Simulation summary

Within EV93, cubic Sr₂TiPtO₆ [Fm3̄m] is found to have a threshold energy for strong absorption (10 per micrometer) of 2.578 eV, a R(589 nm) of 24.94 %, a n at 589 nm of 2.991, an Im(ñ) at 589 nm of 0.098, a n at 193 nm of 1.550 and an Im(ñ) at 193 nm of 1.150. trigonal Al₆NP₄As [P3m1] was studied in HSE06, where its lattice constant a equals 3.772 angstrom, its c-axis lattice parameter equals 18.55 angstrom, its ρ equals 2.722 g/cm^3, its mean nearest-neighbour (NN) spacing equals 2.256 angstrom, its minimum first-shell distance around Al equals 1.880 angstrom and its longest Al–neighbour distance in the first coordination sphere equals 2.423 angstrom. Within AM05, trigonal SrHfP₂O₈ [P3̄] is found to have an electron effective mass of 0.65 mₑ. Within LDA, cubic FeBiO₃ (remark: not the ground state) is found to have a largest local magnetic moment (spin contribution) of 2.889 Bohr magnetons. When FeBiO3 (rhombohedrally distorted perovskite, R3c) is measured, the ordered moment is 4.11 μB (single crystal, for Fe). rhombohedral MgAl₂S₄ (magnesium thioaluminate) [R3̄m] was studied in HSE06+D3, where its computed min. direct gap equals 3.300 eV, its arithmetic mean of the Voigt and Reuss shear moduli equals 19.51 GPa, its Young's modulus (Voigt–Reuss–Hill average) equals 49.59 GPa, its elastic tensor component C11 equals 114.8 GPa, its elastic tensor component C12 equals 40.95 GPa and its elastic tensor component C13 equals 9.94 GPa. When MgAl2S4 (Pnma) is measured, the optical gap is 4.33 eV (at 13 K, by optical absorption, on a single crystal). Within r²SCAN, orthorhombic AgAsF₄ [Pmn2₁] (remark: doubtful: it includes the strain energy of another functional's geometry) is found to have a ΔE_f of -1.7 eV per atom. Within PET-MAD-S 1.6 (machine-learned potential), orthorhombic Hf₂ZrN [Cmmm] is found to have an arithmetic mean of the Voigt and Reuss shear moduli of 70.23 GPa, a Young's modulus (Voigt–Reuss–Hill average) of 177.3 GPa, a Hill-averaged Poisson ratio of 0.262, a longitudinal acoustic velocity (polycrystalline average) of 4.463 km s⁻¹, a transverse sound velocity v_t of the polycrystalline aggregate of 2.534 km s⁻¹ and a Debye temperature derived from elastic moduli of 322.8 K. tetragonal HfW₃N₂ [P4mm] was studied in RPA@r2SCAN, where its ΔE_f equals -0.6 eV per atom.